First-principles data

[PBEsol on HSE06 bands + SOC] ordered Sc0.5Ga0.5N (P3m1, No. 156): directionally averaged electron mobility at 300 K = 684.9 cm²/Vs, ab-plane electron mobility μe at T = 300 K = 848.2 cm²/Vs, electron mobility (∥ c, 300 K) = 358.2 cm²/Vs, mean μe in the strained plane at 300 K = 848.2 cm²/Vs, μn (300 K, normal to strain plane) = 358.2 cm²/Vs
[PBEsol on HSE06 bands + SOC] MgGeN2 (R-3m, No. 166), +1.5% biaxial strain in the (0001) plane: directionally averaged electron mobility at 300 K = 344.4 cm²/Vs, mean μe in the strained plane at 300 K = 390.7 cm²/Vs, μn (300 K, normal to strain plane) = 251.8 cm²/Vs
[PBEsol on HSE06 bands + SOC] InGaN2 (R3m), -0.5% uniaxial strain along [0001]: directionally averaged electron mobility at 300 K = 2541 cm²/Vs, longitudinal electron mobility (parallel to stress, 300 K) = 2719 cm²/Vs, μn (⊥ stress, avg., 300 K) = 2452 cm²/Vs, orientation-averaged mobility of holes at 300 K = 84.67 cm²/Vs, hole mobility parallel to the applied stress at 300 K = 34.22 cm²/Vs, average hole mobility perpendicular to the stress at 300 K = 109.9 cm²/Vs
[PBEsol on HSE06 bands + SOC] MgZnSe2 (P3m1): directionally averaged electron mobility at 300 K = 458.4 cm²/Vs, ab-plane electron mobility μe at T = 300 K = 481.3 cm²/Vs, electron mobility (∥ c, 300 K) = 412.5 cm²/Vs, orientation-averaged mobility of holes at 300 K = 34.18 cm²/Vs, mobility of holes parallel to the basal plane at T = 300 K = 41.83 cm²/Vs, hole mobility parallel to c at T = 300 K = 18.87 cm²/Vs
[PBEsol on HSE06 bands + SOC] zinc-blende BP, +1% uniaxial strain along [111]: directionally averaged electron mobility at 300 K = 1272 cm²/Vs, longitudinal electron mobility (parallel to stress, 300 K) = 1393 cm²/Vs, μn (⊥ stress, avg., 300 K) = 1212 cm²/Vs, orientation-averaged mobility of holes at 300 K = 1449 cm²/Vs, hole mobility parallel to the applied stress at 300 K = 703.1 cm²/Vs, average hole mobility perpendicular to the stress at 300 K = 1821 cm²/Vs [measured: unstrained BP (F-43m): electron mobility = 120 cm²/(V s) (300 K, drift mobility, purest material); unstrained BP (sphalerite, F-43m): hole mobility = 70 cm²/(V s) (300 K, low-temperature form)]
[PBEsol on HSE06 bands + SOC] zinc-blende ZnS (F-43m): directionally averaged electron mobility at 300 K = 463.3 cm²/Vs, mean μe in the strained plane at 300 K = 463.3 cm²/Vs, μn (300 K, normal to strain plane) = 463.3 cm²/Vs, orientation-averaged mobility of holes at 300 K = 47.62 cm²/Vs, 300 K average hole mobility in the plane of the applied strain = 47.62 cm²/Vs, mobility of holes along the normal to the strained plane at T = 300 K = 47.62 cm²/Vs [measured: electron mobility = 165 cm²/(V s) (cubic, -43m, 300 K, undoped), hole mobility = 0.001 m²/(V s) (cubic, 298 K)]
[PBEsol on HSE06 bands + SOC] NaBiS2 (R-3m, No. 166): directionally averaged electron mobility at 300 K = 73.43 cm²/Vs, ab-plane electron mobility μe at T = 300 K = 98.82 cm²/Vs, electron mobility (∥ c, 300 K) = 22.66 cm²/Vs
[PBEsol on HSE06 bands + SOC] sphalerite ZnSe, -1% biaxial strain in the (111) plane: directionally averaged electron mobility at 300 K = 809.7 cm²/Vs, mean μe in the strained plane at 300 K = 799.7 cm²/Vs, μn (300 K, normal to strain plane) = 829.6 cm²/Vs, orientation-averaged mobility of holes at 300 K = 98.49 cm²/Vs, 300 K average hole mobility in the plane of the applied strain = 122.0 cm²/Vs, mobility of holes along the normal to the strained plane at T = 300 K = 51.48 cm²/Vs [measured: unstrained ZnSe (F-43m): hole mobility = 28 cm²/(V s) (298 K); unstrained ZnSe (sphalerite, F-43m): electron mobility = 540 cm²/(V s) (298 K)]
[PBEsol on HSE06 bands + SOC] ordered CdS0.5Te0.5 (P-4m2, No. 115), +0.75% biaxial strain in the (001) plane: directionally averaged electron mobility at 300 K = 662.8 cm²/Vs, mean μe in the strained plane at 300 K = 660.7 cm²/Vs, μn (300 K, normal to strain plane) = 666.8 cm²/Vs, orientation-averaged mobility of holes at 300 K = 101.7 cm²/Vs, 300 K average hole mobility in the plane of the applied strain = 125.6 cm²/Vs, mobility of holes along the normal to the strained plane at T = 300 K = 53.75 cm²/Vs
[PBEsol on HSE06 bands + SOC] wurtzite SiC: directionally averaged electron mobility at 300 K = 1587 cm²/Vs, ab-plane electron mobility μe at T = 300 K = 1303 cm²/Vs, electron mobility (∥ c, 300 K) = 2154 cm²/Vs, mean μe in the strained plane at 300 K = 1729 cm²/Vs, μn (300 K, normal to strain plane) = 1303 cm²/Vs, orientation-averaged mobility of holes at 300 K = 133.3 cm²/Vs [measured: SiC (4H, P63mc): electron mobility = 1000 cm²/(V s) (in the basal plane), electron mobility = 1000 cm²/(V s) (along c, 298 K, light doping, 1e14 cm-3); SiC (hexagonal polytype, listed as wurtzite, P63mc): electron mobility = 400 cm²/(V s) (300 K); SiC (phase not stated): hole mobility = 40 cm²/(V s) (300 K, drift mobility, highest value obtained)]
[PBEsol on HSE06 bands + SOC] zinc-blende AlSb: directionally averaged electron mobility at 300 K = 343.7 cm²/Vs, mean μe in the strained plane at 300 K = 343.7 cm²/Vs, μn (300 K, normal to strain plane) = 343.7 cm²/Vs, orientation-averaged mobility of holes at 300 K = 460.9 cm²/Vs, 300 K average hole mobility in the plane of the applied strain = 460.9 cm²/Vs, mobility of holes along the normal to the strained plane at T = 300 K = 460.9 cm²/Vs [measured: electron mobility = 200 cm²/(V s) (ZnS type), hole mobility = 0.042 m²/(V s) (300 K, pure)]
[PBEsol on HSE06 bands + SOC] MgZnSSe (P3m1): directionally averaged electron mobility at 300 K = 304.3 cm²/Vs, ab-plane electron mobility μe at T = 300 K = 309.9 cm²/Vs, electron mobility (∥ c, 300 K) = 293.2 cm²/Vs, mean μe in the strained plane at 300 K = 309.9 cm²/Vs, μn (300 K, normal to strain plane) = 293.2 cm²/Vs, orientation-averaged mobility of holes at 300 K = 22.41 cm²/Vs
[PBEsol on HSE06 bands + SOC] orthorhombic SiS2: directionally averaged electron mobility at 300 K = 68.72 cm²/Vs, longitudinal electron mobility (parallel to stress, 300 K) = 82.62 cm²/Vs, μn (⊥ stress, avg., 300 K) = 61.77 cm²/Vs, orientation-averaged mobility of holes at 300 K = 26.05 cm²/Vs, hole mobility parallel to the applied stress at 300 K = 35.07 cm²/Vs, average hole mobility perpendicular to the stress at 300 K = 21.55 cm²/Vs
[PBEsol on HSE06 bands + SOC] ScAlN2 (P4/mmm), +1.2% uniaxial strain along [110] (remark: doubtful): directionally averaged electron mobility at 300 K = 351.1 cm²/Vs, longitudinal electron mobility (parallel to stress, 300 K) = 451.1 cm²/Vs, μn (⊥ stress, avg., 300 K) = 301.2 cm²/Vs, orientation-averaged mobility of holes at 300 K = 246.5 cm²/Vs, hole mobility parallel to the applied stress at 300 K = 260.6 cm²/Vs, average hole mobility perpendicular to the stress at 300 K = 239.4 cm²/Vs
[PBEsol on HSE06 bands + SOC] cubic CdS (F-43m, No. 216), at 2 GPa: directionally averaged electron mobility at 300 K = 385.2 cm²/Vs, orientation-averaged mobility of holes at 300 K = 33.05 cm²/Vs [measured: CdS (hexagonal, P63mc) at ambient pressure: hole mobility = 50 cm²/(V s) (300 K, highest reported); CdS (sphalerite, F-43m) at ambient pressure: electron mobility = 20 cm²/(V s)]
[PBEsol on HSE06 bands + SOC] rock-salt SrSe (Fm-3m), +4.5% shear strain between [001] and [110]: directionally averaged electron mobility at 300 K = 53.36 cm²/Vs
[PBEsol on HSE06 bands + SOC] Na2Te (Fm-3m), -2% uniaxial strain along [001]: directionally averaged electron mobility at 300 K = 131.5 cm²/Vs, longitudinal electron mobility (parallel to stress, 300 K) = 130.5 cm²/Vs, μn (⊥ stress, avg., 300 K) = 131.9 cm²/Vs
[PBEsol on HSE06 bands + SOC] ordered Mg0.5Zn0.5O (P-4m2, No. 115), +1.6% biaxial strain in the (100) plane: directionally averaged electron mobility at 300 K = 199.2 cm²/Vs, mean μe in the strained plane at 300 K = 205.0 cm²/Vs, μn (300 K, normal to strain plane) = 187.7 cm²/Vs
[PBEsol on HSE06 bands + SOC] zinc-blende GaAs (F-43m, No. 216), +3% biaxial strain in the (001) plane: directionally averaged electron mobility at 300 K = 11420 cm²/Vs, mean μe in the strained plane at 300 K = 10850 cm²/Vs, μn (300 K, normal to strain plane) = 12570 cm²/Vs, orientation-averaged mobility of holes at 300 K = 1283 cm²/Vs, 300 K average hole mobility in the plane of the applied strain = 796.2 cm²/Vs, mobility of holes along the normal to the strained plane at T = 300 K = 2256 cm²/Vs [measured: unstrained GaAs (F-43m): hole mobility = 400 cm²/(V s) (low field); unstrained GaAs (cubic, F-43m): electron mobility = 8500 cm²/(V s) (300 K)]
[PBEsol on HSE06 bands + SOC] ordered Cd0.5Mg0.5S (R3m, No. 160): directionally averaged electron mobility at 300 K = 269.7 cm²/Vs, ab-plane electron mobility μe at T = 300 K = 274.2 cm²/Vs, electron mobility (∥ c, 300 K) = 260.7 cm²/Vs, orientation-averaged mobility of holes at 300 K = 19.83 cm²/Vs, mobility of holes parallel to the basal plane at T = 300 K = 26.75 cm²/Vs, hole mobility parallel to c at T = 300 K = 5.979 cm²/Vs
[PBEsol on HSE06 bands + SOC] cubic antiperovskite Ca3NSb: directionally averaged electron mobility at 300 K = 190.7 cm²/Vs, orientation-averaged mobility of holes at 300 K = 272.7 cm²/Vs
[PBEsol on HSE06 bands + SOC] cubic BAs (F-43m): directionally averaged electron mobility at 300 K = 1336 cm²/Vs, mean μe in the strained plane at 300 K = 1336 cm²/Vs, μn (300 K, normal to strain plane) = 1336 cm²/Vs, orientation-averaged mobility of holes at 300 K = 2152 cm²/Vs, 300 K average hole mobility in the plane of the applied strain = 2152 cm²/Vs, mobility of holes along the normal to the strained plane at T = 300 K = 2152 cm²/Vs
[PBEsol on HSE06 bands + SOC] zinc-blende GaSb (F-43m): directionally averaged electron mobility at 300 K = 36250 cm²/Vs, orientation-averaged mobility of holes at 300 K = 922.6 cm²/Vs [measured: electron mobility = 5000 cm²/(V s) (cubic, 300 K), hole mobility = 1000 cm²/(V s) (zincblende)]
[PBEsol on HSE06 bands + SOC] YGaN2 (P-4m2, No. 115) (remark: doubtful): directionally averaged electron mobility at 300 K = 503.9 cm²/Vs, ab-plane electron mobility μe at T = 300 K = 490.9 cm²/Vs, mean μe in the strained plane at 300 K = 490.9 cm²/Vs, hole mobility parallel to c at T = 300 K = 58.23 cm²/Vs, mobility of holes along the normal to the strained plane at T = 300 K = 58.23 cm²/Vs
[PBEsol on HSE06 bands + SOC] c-BN, +1% biaxial strain in the (001) plane: directionally averaged electron mobility at 300 K = 1086 cm²/Vs, mean μe in the strained plane at 300 K = 1354 cm²/Vs, μn (300 K, normal to strain plane) = 551.5 cm²/Vs, orientation-averaged mobility of holes at 300 K = 437.9 cm²/Vs, 300 K average hole mobility in the plane of the applied strain = 458.9 cm²/Vs, mobility of holes along the normal to the strained plane at T = 300 K = 396.0 cm²/Vs [measured: BN (cubic, F-43m): hole mobility = 500 cm²/(V s) (5e+18 carriers per cm³, Hall mobility, p-type); unstrained BN (cubic, F-43m): electron mobility = 200 cm²/(V s) (300 K)]
[PBEsol on HSE06 bands + SOC] ZnSiN2 (R-3m, No. 166) (remark: doubtful): directionally averaged electron mobility at 300 K = 141.1 cm²/Vs, ab-plane electron mobility μe at T = 300 K = 136.6 cm²/Vs, electron mobility (∥ c, 300 K) = 149.9 cm²/Vs, longitudinal electron mobility (parallel to stress, 300 K) = 136.6 cm²/Vs, μn (⊥ stress, avg., 300 K) = 143.3 cm²/Vs
[PBEsol on HSE06 bands + SOC] zinc-blende AlP, at 2 GPa: directionally averaged electron mobility at 300 K = 553.8 cm²/Vs, orientation-averaged mobility of holes at 300 K = 99.12 cm²/Vs [measured: AlP (F-43m) at ambient pressure: electron mobility = 80 cm²/(V s) (295 K, Hall mobility)]
[PBEsol on HSE06 bands + SOC] 2H-AlN, -0.75% uniaxial strain along [11-20]: directionally averaged electron mobility at 300 K = 802.6 cm²/Vs, longitudinal electron mobility (parallel to stress, 300 K) = 910.8 cm²/Vs, μn (⊥ stress, avg., 300 K) = 748.5 cm²/Vs, orientation-averaged mobility of holes at 300 K = 64.28 cm²/Vs, hole mobility parallel to the applied stress at 300 K = 23.59 cm²/Vs, average hole mobility perpendicular to the stress at 300 K = 84.63 cm²/Vs [measured: unstrained AlN (P63mc): electron mobility = 426 cm²/(V s), hole mobility = 14 cm²/(V s) (298 K)]
[PBEsol on HSE06 bands + SOC] AlBNAs (R3m): directionally averaged electron mobility at 300 K = 391.9 cm²/Vs, ab-plane electron mobility μe at T = 300 K = 369.4 cm²/Vs, electron mobility (∥ c, 300 K) = 437.1 cm²/Vs, longitudinal electron mobility (parallel to stress, 300 K) = 437.1 cm²/Vs, μn (⊥ stress, avg., 300 K) = 369.4 cm²/Vs
[PBEsol on HSE06 bands + SOC] HfSiC2 (P3m1, No. 156), -0.8% biaxial strain in the (0001) plane: directionally averaged electron mobility at 300 K = 561.0 cm²/Vs, mean μe in the strained plane at 300 K = 777.7 cm²/Vs, μn (300 K, normal to strain plane) = 127.5 cm²/Vs, orientation-averaged mobility of holes at 300 K = 71.30 cm²/Vs, 300 K average hole mobility in the plane of the applied strain = 87.55 cm²/Vs, mobility of holes along the normal to the strained plane at T = 300 K = 38.80 cm²/Vs
[PBEsol on HSE06 bands + SOC] ZrPtGe (F-43m, No. 216), -1% biaxial strain in the (111) plane: directionally averaged electron mobility at 300 K = 64.77 cm²/Vs, mean μe in the strained plane at 300 K = 62.11 cm²/Vs, μn (300 K, normal to strain plane) = 70.07 cm²/Vs, orientation-averaged mobility of holes at 300 K = 288.7 cm²/Vs, 300 K average hole mobility in the plane of the applied strain = 361.2 cm²/Vs, mobility of holes along the normal to the strained plane at T = 300 K = 143.6 cm²/Vs
[PBEsol on HSE06 bands + SOC] AlBAs2 (P3m1, No. 156): directionally averaged electron mobility at 300 K = 479.7 cm²/Vs, ab-plane electron mobility μe at T = 300 K = 415.1 cm²/Vs, electron mobility (∥ c, 300 K) = 608.8 cm²/Vs, orientation-averaged mobility of holes at 300 K = 552.9 cm²/Vs, mobility of holes parallel to the basal plane at T = 300 K = 691.2 cm²/Vs, hole mobility parallel to c at T = 300 K = 276.2 cm²/Vs